First-principles data

- Nb<sub>15</sub>In [Pm-3m, cubic], +1.5% shear strain between [001] and [110]: r2SCAN density of states within about 0.4 eV of the Fermi level 1.065 states/eV per atom, energy relative to the unstrained cell 0.441 meV/atom, shear stress 0.479 GPa
- Zr4Ag3Au5 [I4mm]: PBEsol density of states within about 0.4 eV of the Fermi level 0.417 states/eV per atom
- Pt<sub>2</sub>Si<sub>3</sub> [P-4c2, tetragonal]: HSE06 density of states within about 0.4 eV of the Fermi level 0.254 states/eV per atom
- CuCo<sub>2</sub>Al<sub>3</sub> [I4/mmm, tetragonal], +2.25% shear strain between [100] and [001]: r2SCAN density of states within about 0.4 eV of the Fermi level 0.472 states/eV per atom, energy relative to the unstrained cell 2.700 meV/atom, shear stress 3.248 GPa
- MnFeCo<sub>6</sub> [I4/mmm, tetragonal]: PBEsol (remark: doubtful) density of states within about 0.4 eV of the Fermi level 1.279 states/eV per atom, spin polarisation near the Fermi level -30.64 %, largest spin moment on one atom 2.492 μB, energy relative to the Cmmm order -25.54 meV/atom
- Ti<sub>2</sub>VSnSe<sub>8</sub> [P3m1, trigonal]: TM density of states within about 0.4 eV of the Fermi level 0.419 states/eV per atom, spin polarisation near the Fermi level 38.69 %, largest spin moment on one atom 1.302 μB
- MnAlGe [Pmmn, orthorhombic], spins parallel: r2SCAN density of states within about 0.4 eV of the Fermi level 0.363 states/eV per atom, spin polarisation near the Fermi level 31.70 %, largest spin moment on one atom 2.599 μB [measured: MnAlGe (P4/nmm): ordered moment 1.4 μB (powder, for Mn, neutron diffraction)]
- NbTe2 [P63/mmc], +2% biaxial strain in the (0001) plane, other dimensions held: HSE06+D3(BJ) density of states within about 0.4 eV of the Fermi level 0.565 states/eV per atom
- Zr<sub>6</sub>FeCd<sub>5</sub> [Immm, orthorhombic], at 6 GPa: OFR2 density of states within about 0.4 eV of the Fermi level 0.727 states/eV per atom
- Co<sub>3</sub>AgPt<sub>2</sub>Sb<sub>6</sub> [R-3, rhombohedral]: r2SCAN+rVV10 density of states within about 0.4 eV of the Fermi level 0.539 states/eV per atom
- Sc<sub>4</sub>TiMnPt<sub>6</sub> [P-3m1, trigonal]: PBEsol density of states within about 0.4 eV of the Fermi level 0.722 states/eV per atom, spin polarisation near the Fermi level -8.72 %, largest spin moment on one atom 3.221 μB
- Ni<sub>6</sub>Pd<sub>2</sub>Sn<sub>3</sub>Sb [Pmm2, orthorhombic], +0.5% uniaxial strain along [001]: rMS-RPBEl density of states within about 0.4 eV of the Fermi level 0.653 states/eV per atom
- Ba<sub>4</sub>Pd<sub>4</sub>Li<sub>3</sub>CuZn<sub>4</sub> [R3m, rhombohedral]: BEEF-vdW density of states within about 0.4 eV of the Fermi level 0.529 states/eV per atom
- Zr<sub>5</sub>NbC<sub>5</sub> [C2/m, monoclinic]: r2SCAN+D3(BJ)-ATM density of states within about 0.4 eV of the Fermi level 0.313 states/eV per atom
- Zr<sub>4</sub>S<sub>6</sub>SeTe [P3m1, trigonal]: LAK density of states within about 0.4 eV of the Fermi level 0.230 states/eV per atom
- Nb<sub>3</sub>Ru<sub>5</sub>Ni<sub>4</sub> [Pmmm, orthorhombic], -3% biaxial strain in the (100) plane: r2SCAN density of states within about 0.4 eV of the Fermi level 0.773 states/eV per atom, energy relative to the unstrained cell 31.41 meV/atom, mean in-plane stress, positive in tension -13.14 GPa
- Zr2WReS8 [Pmm2]: r2SCAN-L density of states within about 0.4 eV of the Fermi level 0.390 states/eV per atom
- Al<sub>3</sub>Ga<sub>4</sub>N<sub>4</sub>P<sub>3</sub> [Imm2, orthorhombic]: rev-vdW-DF2 (remark: doubtful) density of states within about 0.4 eV of the Fermi level 0.075 states/eV per atom
- Ta2MoWCo8 [P-4m2]: LDA density of states within about 0.4 eV of the Fermi level 1.605 states/eV per atom
- Ba<sub>4</sub>TiRu<sub>3</sub>O<sub>12</sub> [R-3m, rhombohedral], at 7.5 GPa: AM05 density of states within about 0.4 eV of the Fermi level 0.481 states/eV per atom, spin polarisation near the Fermi level -9.49 %, largest spin moment on one atom 0.618 μB
- Nb<sub>3</sub>TiSi<sub>2</sub>Sn<sub>2</sub> [P-3m1, trigonal], P-3m1 order with 20% unlike pairs: OFR2 density of states within about 0.4 eV of the Fermi level 0.538 states/eV per atom
- Hf5PbSe8 [C2/m], -2% biaxial strain in the (100) plane: rVV10 density of states within about 0.4 eV of the Fermi level 0.450 states/eV per atom, energy relative to the unstrained cell 7.663 meV/atom, mean in-plane stress, positive in tension -2.713 GPa
- HfReSe<sub>3</sub>Te [Pm, monoclinic]: MS-B86bl density of states within about 0.4 eV of the Fermi level 0.589 states/eV per atom
- TaVAl<sub>6</sub> [Cmmm, orthorhombic], -1% biaxial strain in the (010) plane: r2SCAN density of states within about 0.4 eV of the Fermi level 0.194 states/eV per atom, energy relative to the unstrained cell 3.483 meV/atom, mean in-plane stress, positive in tension -3.725 GPa